DFT results

Crystal, Space group, Theory, Calculated band gap [eV], experimental value
rhombohedral GeSe, R3m, rev-vdW-DF2, 0.44, GeSe (Pnma): band gap 1.2 eV (optical)